First-principles data

HSEsol+SOC predicts that O_{i}[0] in Ga3ZnZr2 in R-3m, #166 (24-atom cell) has a density of states N(E) averaged over approximately E_F ± 0.4 eV of 0.323 states/eV per atom.
DFT-LDA predicts that the (110) surface of SbTh in Pm-3m, #221 (16.2 Å film) (remark: doubtful: it includes the strain energy of another functional's geometry) has a surface energy σ of 1.0 J/m².
r²SCAN predicts that Hg2Zn5Se7 in Imm2 has a lattice parameter a of 4.086 angstrom, a lattice constant b of 28.73 angstrom and a c lattice constant of 5.832 angstrom.
RPA@r²SCAN gives Hf5S3Zr in R3, #146 a ΔE_f of -1.2 eV per atom.
r²SCAN predicts that Sb_{Si} in AlCo2Si2 in P-3m1, #164 (1 in 18) has a substitutional energy of 1.7 eV.
GGA-PBEsol gives the (100) surface of NiRh2Ta in I4/mmm, #139 (7.7 Å film) a surface energy σ of 2.7 J/m².
SevenNet-l3i5 (machine-learned potential) predicts that Ag2Au6Sn in Imm2 has a polycrystalline shear modulus in the Voigt-Reuss-Hill approximation of 5.61 GPa, a Hill-averaged Young's modulus of 16.54 GPa, a largest normal-mode wavenumber at the simulation cell's Brillouin-zone center of 122.0 cm⁻¹, an E_mix (ref. Au8Sn and Ag8Sn, both I4/mmm) of -16.22 meV per atom, a ν_VRH of 0.473 and a longitudinal acoustic velocity (polycrystalline average) of 2.726 km/s.
GGA-PBEsol predicts that the (110) surface of ordered Mg0.5Hg0.5Se in I-42d, #122 (6.4 Å film) has an ionisation energy of 5.7 eV.
mBEEF predicts that a neutral Sb-on-In antisite (site 3 of 8) in In8P6AsSb in Pm (32-atom cell, from the pure elements) (remark: doubtful: it includes the strain energy of another functional's geometry) has an energy of formation of 1.9 eV.
MACE-MPA-0 (machine-learned potential) predicts that P_{N}[0] (site 2 of 2) in As3In6N2P in P1, #1 (24-atom cell, from the pure elements) has an energy of formation of -1.0 eV.
GGA-PBEsol gives the (110) surface of Au2ScZn in Fm-3m, #225 (6.9 Å film) a surface energy σ of 1.2 J/m².
SOGGA predicts that the (001) surface of MoRuV in P4/nmm, #129 (9.2 Å film) (remark: doubtful: it includes the strain energy of another functional's geometry) has a surface energy σ of 2.4 J/m².
HSE gives V_{Y}[0] (next to 5 Se and 1 Si) in Se4SiY5 in I4/m, #87 (30-atom cell, from the pure elements) (remark: doubtful: it includes the strain energy of another functional's geometry) an energy of formation of 1.7 eV.
r²SCAN+D3(BJ)-ATM predicts that CGa2Ti6 in P4/mmm, #123 has a density of states N(E) averaged over approximately E_F ± 0.4 eV of 0.934 states/eV per atom.
GGA-PBEsol gives V_{Ti}[0] in Ir5Ti in Cmmm, #65 (36-atom cell, Ir-rich) an energy of formation of 2.5 eV.
r²SCAN gives CsCl-type CoSc a volume of 15 Å^3/atom. Measurements on it find a volume of 15.55 Å³/atom (diffraction).